DFT results

ZnSiN₂ (space group No. 160) by mBJ → conduction-band effective mass 0.28 m0
AgSbSeTe (space group No. 156), +1% biaxial strain in the (0001) plane by DFT-PBE → mean atomic volume 27.1 Å³ per atom
InB₅N₆ (space group No. 189) by HSE06@PBE → calculated energy gap 4.66 eV
Ni2Ge (space group P63/mmc), at 4.5 GPa by WC → average DOS within approximately ±0.2 eV of the Fermi level 0.599 states/eV per atom
ordered CdS₀.₆Se₀.₄ (space group No. 160), +2% biaxial strain in the (0001) plane, other dimensions held by DFT-PBEsol → lowest zone-center optical phonon frequency (negative if imaginary) 26.77 cm^-1
Au (space group I4/mmm) by CHGNet 0.3.0 (machine-learned potential) (remark: doubtful) → mean atomic volume 18.2 Å³ per atom [expt.: Au (Fm-3m): volume = 16.96 Å³/atom (diffraction)]
SnWO₅ (space group No. 6), at 5 GPa by WC → mean atomic volume 12.9 Å³ per atom
VSiC₂ (space group No. 156), spins alternating (10-10) planes by DFT-PBE → total magnetic moment per atom 0.00 μB/atom
WMo3S8 (space group Pmm2) by r2SCAN+rVV10 (remark: doubtful) → conduction-band effective mass 0.70 m0
CsCl-type TiZn, +0.8% biaxial strain in the (001) plane by WC (remark: without LO-TO splitting) → ω_max(Γ) 230 cm^-1
In2NP (space group P-4m2) by DFT-PBEsol (remark: without LO-TO splitting) → ω_max(Γ) 431 cm^-1
Mg₂AlTaO₆ (space group No. 123) by MACE-MPA-0+D3(BJ) (machine-learned potential) → lowest zone-center optical phonon frequency (negative if imaginary) -184.7 cm^-1
Sn₂AlTaO₆ (space group No. 123) by DFT-PBE (remark: doubtful) → conduction-band effective mass 0.43 m0
SrBaTi2O6 (space group P4/mmm), +1% biaxial strain in the (001) plane by DFT-PBEsol → E_strain 2.727 meV/atom, mean in-plane normal stress in the tension-positive convention 3.542 GPa
CePb2TaO6 (space group R3) by DFT (LDA) (remark: doubtful: it includes the strain energy of another functional's geometry) → formation energy per atom -2.46 eV/atom
HfTeF₂ (space group No. 123), +2% biaxial strain in the (001) plane by DFT-PBEsol → lowest zone-center optical phonon frequency (negative if imaginary) -54.52 cm^-1